formula & space group & case & theory & result & lab value \\
\hline
moganite (O2Si) & - & under biaxial strain of +1.6% in the (010) plane & DFT (r2SCAN) & volume 13.1 Å^3/atom & unstrained O2Si (C2/c): volume 12.67 Å³/atom (298 K, diffraction) \\
δ-Al3Ni2 & P-3m1, #164 & - & WC & electronic DOS in a window of about ±0.2 eV centered on the Fermi energy 0.260 states/eV per atom & - \\
Pb4Hf3RuO12 & P4/mmm & - & DFT (PBEsol) & volume 13.4 Å^3/atom & - \\
FePt4Rh & Amm2, #38 & fixed FeRhNi4 cell & DFT-LDA & electronic DOS in a window of about ±0.2 eV centered on the Fermi energy 1.121 states/eV per atom; spin polarisation of the electronic states near the Fermi level 22.79 %; maximum atom-resolved spin moment 2.339 μ_B & - \\